DFT results

Formula  Space group  Case  Method  Remark  Mean atomic volume [Å^3/atom]  observed
Ti4AlN3  P63/mmc  +1.5% uniaxial strain along [0001]  PET-MAD-S 1.6+D3(BJ) (machine-learned potential)  -  11.2  unstrained Ti4AlN3 (P63/mmc): volume 11.33 Å³/atom (diffraction)
AlScGa6N8  C2/m  -  GFN1-xTB (tight binding)  -  10.5  -
bulk Janus 3R-MoSSe  -  -  PBE+D3(BJ)  -  18.3  -
ferroelectric orthorhombic ZrO₂  -  -  r²SCAN  -  11.4  volume 11.28 Å³/atom (diffraction)
Al₂GaP₂As  #156  -1% uniaxial strain along [11-20]  GFN1-xTB (tight binding)  -  21.8  -
body-centered cubic W  -  -1.5% biaxial strain in the (001) plane  PET-OMat-S (machine-learned potential)  -  15.9  unstrained W (Im-3m): volume 15.85 Å³/atom (298 K, diffraction)
B1 YAs  -  -  GGA-PBE  -  24.7  volume 24.21 Å³/atom (diffraction)
PbSiC₂  #156  P3m1 order with 38% unlike pairs  GGA-PBE  -  14.4  -
BiFeO₃  #161  at 5 GPa  r2SCAN+rVV10  -  11.8  BiFeO3 (R3c) at ambient pressure: volume 12.36 Å³/atom (296 K, diffraction)
InGaSe2  R3m  +3% uniaxial strain along [1-100]  r2SCAN+D3(BJ)  -  27.2  -
CoPd₃Ni₂  #38  -  GGA-PBEsol  -  12.7  -
MnCoPt3Fe3  P-4m2  -  PET-OMat-S (machine-learned potential)  -  13.6  -
CaTiO₂F₂  #160  -  GGA-PBEsol  -  11.1  -
InLi₃O₂  #166  -  SevenNet-0 (machine-learned potential)  doubtful: it relaxed to a cell whose proportions differ from the given one's by over 8%  15.4  -
Hf3Nb2C5  I4/mmm  -  r²SCAN  -  12.0  -
SnC₄  #160  -  GGA-PBE  -  9.5  -
wurtzite BP  -  -  PET-MAD-S 1.6 (machine-learned potential)  -  11.7  BP (F-43m): volume 11.77 Å³/atom (diffraction)
ordered Mg₀.₅Zn₀.₅O  #123  -  AM05  -  9.6  -
TaNb₂N₃  #71  -  GGA-PBEsol  -  10.7  -
ordered NbAs₀.₂₅P₀.₇₅  #5  -2% biaxial strain in the (010) plane  GGA-PBEsol  -  15.6  -
Al₂O₃  #160  -  rigid-ion Morse (force field)  -  8.8  Al2O3 (R-3c): volume 8.50 Å³/atom (diffraction)
InBNP  #156  -  rev-vdW-DF2  -  14.9  -
ordered MnSe₀.₅Te₀.₅  #123  -  MS2  not the ground state  21.9  -
Y₄Bi₃Sb  #221  -  GGA-PBE  -  31.2  -
NbW₃S₈  #187  -  PBE+D3(BJ)  -  17.7  -
beta-Ge₃N₄  -  -1.6% uniaxial strain along [0001]  GGA-PBE  -  12.6  -
ordered AlP₀.₅As₀.₅  #160  +3% biaxial strain in the (0001) plane  GGA-PBEsol  -  22.6  -
CuBr  Pa-3  -  MS2  -  20.1  CuBr (F-43m): volume 23.03 Å³/atom (diffraction)
bct Si  I4/mmm  -  Tersoff (force field)  -  21.3  Si (Fd-3m): volume 20.02 Å³/atom (298 K, diffraction)
InGaAl₂P₄  #1  -  PET-OMat-S (machine-learned potential)  -  22.2  -
ScGaInAlO6  Cm  -0.8% uniaxial strain along [010]  PET-MAD-S 1.6 (machine-learned potential)  -  11.7  -
Ta₂O₅  #139  at 2 GPa  GGA-PBEsol  -  18.6  Ta2O5 (Pmmm) at ambient pressure: volume 12.73 Å³/atom (diffraction)